First-principles data

Mg2Ge (space group P4/nmm) was studied in HSE12s, where its calculated band gap equals 0.00 eV. As measured, Mg2Ge (Fm-3m) has a band gap of 0.54 eV (polycrystal).

Within DFT (r2SCAN), W₄Ti₂C₃Si₃ (space group P3m1, trigonal) is found to have a formation energy of -0.19 eV/atom.

LaTiIr₂Ga (space group I4̄m2, tetragonal) was studied in optB86b-vdW, where its density of states within about 0.2 eV of the Fermi level equals 0.830 states/eV per atom.

Within DFT-PBEsol, B2Al4AsSb5 (space group P3m1) (+4.5% shear strain between [0001] and [1-100]) is found to have a calculated band gap of 0.00 eV.

Within MACE-MPA-0 (machine-learned potential), CoCuNi₂ (space group P2/m, monoclinic) is found to have a bulk modulus of 187 GPa.

Within r2SCAN+D3(BJ), Zr₆Zn₄InSn (space group I4/mmm, tetragonal) is found to have a density of states within about 0.4 eV of the Fermi level of 0.705 states/eV per atom.

MgAgSe₂O₆ (space group C2/m, monoclinic) was studied in HSE12, where its density of states within about 0.2 eV of the Fermi level equals 0.142 states/eV per atom.

Within vdW-DF3-opt2, Ti2Pt2Ni2InAl (space group P-4m2) (at 9 GPa) is found to have a calculated band gap of 0.00 eV.